DFT results

Task: estimate the LAK result for GeHfO8SiSn [P-1] (remark: doubtful: it includes the strain energy of another functional's geometry).
Answer: formation energy -2.54 eV atom⁻¹

Q: What does GGA-PBE give for AlN [P6_3mc] (fixed NbN cell)?
A: The calculated E_g^dir is 2.104 eV.
In experiments on AlN (F-43m), the smallest direct gap is 5.93 eV (film, spectroscopic ellipsometry).

Task: estimate the MACE-MPA-0 (machine-learned potential) result for Ba3NbO7Rh [I4mm] ((100) in-plane biaxial strain of -1.2%).
Answer: V/N 15.4 Å³/atom

Q: What does GGA-PBE give for cubic double perovskite Ba2BiO6Sb?
A: The calculated density is 7.139 g/cm³, the mean nearest-neighbor separation is 2.260 Å, the lattice parameter a is 8.674 Å and the ⟨d_NN⟩ (Bi site, 6-fold coordination) is 2.316 Å.
In the lab, it shows a = 8.579 Å (diffraction).

Task: estimate the GGA-PBE result for Cs2PbGeI6 [P4/mmm].
Answer: calculated E_g 0.87 eV

Task: estimate the PBE0 result for ScCu3Se3 [R-3] (+1.5% biaxial strain in the (0001) plane).
Answer: calculated E_g^dir 2.657 eV

Q: What does DFT-LDA give for rock-salt AgBr?
A: The calculated E_g is 0.37 eV.
Experiment gives it a band gap of 2.68 eV (0 K, indirect).

Q: What does r2SCAN meta-GGA give for Cd3Ni7O14Sr2 [C2/m]?
A: The total magnetic moment per atom is 0.00 μB/atom.

Task: estimate the GGA-PBE result for Ca2O6SnTi [Fm-3m] (remark: doubtful).
Answer: average electron effective mass 2.16 m0

Q: What does r2SCAN meta-GGA give for GeTa [P6_3/mmc]?
A: The calculated density is 9.661 g/cm³, the mean nearest-neighbor separation is 2.543 Å, the lattice parameter a is 4.449 Å, the c lattice constant is 5.085 Å and the ⟨d_NN⟩ (Ta site, 4-fold coordination) is 2.556 Å.

Task: estimate the GGA-PBEsol result for a sheet of Sr2CuO2I2 (+1% biaxial strain in its plane) (remark: doubtful).
Answer: DOS near E_F (about ±0.2 eV) 0.186 states/eV per atom

Q: What does GGA-PBE give for cubic K2PtBr6 [Fm-3m] (+2.4% shear strain between [110] and [001]) (remark: doubtful: the differences between the cells may be largely numerical noise or rounding)?
A: The average electron effective mass is 0.51 m0.

Q: What does DFT-LDA give for B2 FNa?
A: The hole effective mass (harmonic mean over directions) is 2.320 m0.

Q: What does GGA-PBEsol give for Ca2LaNbO6 [Pmm2]?
A: The formation energy is -2.93 eV atom⁻¹.

Q: What does r2SCAN meta-GGA give for 27R-CSi ((0001) in-plane biaxial strain of +2%)?
A: The V/N is 10.7 Å³/atom.
Measurements on unstrained CSi (27-layer polytype, R3m) find a volume of 10.34 Å³/atom (diffraction).

Q: What does PW91 give for Ca3NSb [Pm-3m] (uniaxially strained by +1% along [110])?
A: The V/N is 23.1 Å³/atom.
Experimentally, unstrained Ca3NSb (Pm-3m) has a volume of 22.87 Å³/atom (diffraction).

Task: estimate the GGA-PBEsol result for BiLiO3 [R-3].
Answer: calculated E_g 1.15 eV
Measurements on BiLiO3 (Pccn) find a band gap of 1.63 eV.

Task: estimate the LAK result for As3Ga2In [Imm2] (remark: doubtful: it includes the strain energy of another functional's geometry).
Answer: formation energy -0.46 eV atom⁻¹

Task: estimate the PET-OMAD-S (machine-learned potential) result for HfCSi4N8 [Pm].
Answer: frequency of the lowest Γ-point optical mode (negative values denote imaginary frequencies) -339.1 1/cm

Q: What does MACE-MPA-0 (machine-learned potential) give for O5Ta2 [Cm] (applied [100]–[010] shear of +4.5%)?
A: The ΔE vs. the undeformed cell is 2.438 meV/atom and the shear stress is 1.627 GPa.

Q: What does GGA-PBEsol give for AlLa2O6Sc [I4/m]?
A: The average electron effective mass is 0.67 m0.

Task: estimate the PET-OMat-S (machine-learned potential) result for defect chalcopyrite CdGa2Se4 [I-4].
Answer: V/N 27.1 Å³/atom
In the lab, it shows a volume of 25.28 Å³/atom (diffraction).

Q: What does GGA-PBEsol give for Co2NiSi6 [I4/mmm] ((110) in-plane biaxial strain of +0.8%)?
A: The DOS near E_F (about ±0.2 eV) is 0.259 states/eV per atom.

Q: What does PET-OMat-S (machine-learned potential) give for N6Nb2Ta2WZr [P-6]?
A: The B_0 is 280 GPa.

Q: What does GGA-PBE give for monoclinic CsHO4S ((100) in-plane biaxial strain of -1.5%)?
A: The average electron effective mass is 0.51 m0.

Q: What does r2SCAN meta-GGA give for HfO4Si [P-6m2]?
A: The average electron effective mass is 0.65 m0.

Task: estimate the GGA-PBE result for GaHfHg [P-6m2].
Answer: formation energy -0.12 eV atom⁻¹

Q: What does GGA-PBE give for PbMgS2 [R3m]?
A: The average electron effective mass is 0.53 m0.

Q: What does DFT-LDA give for rock-salt GeC [Fm-3m]?
A: The V/N is 9.9 Å³/atom.

Q: What does MACE-MPA-0+D3(BJ) (machine-learned potential) give for ordered SrHf0.5Ti0.5O3 [Amm2] (remark: without LO-TO splitting)?
A: The highest phonon wavenumber at q = 0 (without LO–TO splitting) is 800 1/cm.

Task: estimate the HSE06@PBE result for Ca2F6Mg2O [Pmmn] ((001) in-plane biaxial strain of -2%).
Answer: calculated E_g^dir 6.607 eV

Q: What does LAK give for a sheet of SrBiTe2F (remark: doubtful)?
A: The hole effective mass (harmonic mean over directions) is 0.350 m0.